Calculated properties

C40 tantalum disilicide (No. 181) was studied in r²SCAN+rVV10, where its magnetic moment equals 0.00 Bohr magnetons per atom.
α-Li2IrO3 (C2/m) was studied in BLYP, where its bulk elastic modulus equals 107 GPa. As measured, it has a bulk modulus of 106 GPa (single crystal, synchrotron single-crystal XRD to 3.8 GPa).
Within BEEF-vdW, osmium ditelluride (OsTe₂) (No. 205) is found to have a calculated energy gap of 0.00 eV.
Within rev-vdW-DF2, Ba₂GdInTe₅ (No. 36) is found to have a lattice parameter a of 4.567 Å, a lattice parameter b of 20.209 Å and a c-axis length of 14.105 Å. Experiment gives Ba2GdInTe5 (Cmc21) a = 4.501 Å (153 K, X-ray diffraction, on the paper's own axes).
K₂Au₂SnS₄ (No. 2) was studied in r²SCAN+D3, where its average volume per atom equals 26.4 Å^3/atom. In the lab, it shows a volume of 26.85 Å³/atom (diffraction).
Sr-122 (SrFe₂As₂) (No. 139) was studied in rVV10, where its average volume per atom equals 19.2 Å^3/atom. Experimentally, it has a volume of 19.04 Å³/atom (diffraction).
Within SCAN, K₂CuIn₃Se₆ (No. 15) is found to have a lattice parameter a of 11.518 Å, a lattice parameter b of 11.531 Å, a c-axis length of 21.326 Å and a crystallographic angle β of 97.87 degrees.
aluminum molybdate (Al₂Mo₃O₁₂) (No. 14) was studied in DFT (r2SCAN), where its formation energy from the elements equals -2.46 eV per atom.
Within AM05, NbIr (P4/mmm) is found to have a formation energy from the elements of -0.52 eV per atom.
hcp Tb (P63/mmc) was studied in MS2, where its average volume per atom equals 30.8 Å^3/atom. Measurements on it find a volume of 31.97 Å³/atom (diffraction).
Within optB88-vdW, 3C-SiC (F-43m) is found to have a bulk elastic modulus of 211 GPa. Experiment gives SiC (F-43m) a bulk modulus of 225 GPa (zinc blende (3C, beta), quoted earlier experiment).
K2B4O7 (P-1) was studied in SCAN, where its lattice parameter a equals 6.478 Å, its lattice parameter b equals 9.548 Å, its c-axis length equals 10.369 Å, its unit cell angle ∠(b, c) equals 89.36 degrees, its crystallographic angle β equals 77.29 degrees and its angle between the a and b axes equals 78.73 degrees.
CaBi2 (Cmcm) was studied in HSEsol, where its Debye temperature θ_D equals 168 K. Experiment gives it a Debye temperature of 157 K (orthorhombic ZrSi2 type, single crystal, calorimetric, low-temperature specific heat in 500 Oe).
cubic magnesium germanide was studied in vdW-DF2, where its elastic constant C33 equals 97.2 GPa, its elastic constant C44 equals 37.5 GPa and its elastic constant C66 equals 37.5 GPa. Measurements on it find a C44 of 46.5 GPa (sound velocities).
2H-gallium(II) sulfide was studied in r²SCAN+D4, where its bulk elastic modulus equals 35 GPa. When it is measured, the bulk modulus is 37 GPa.
La₅Ge₃ (No. 193) was studied in optB88-vdW, where its average volume per atom equals 30.2 Å^3/atom.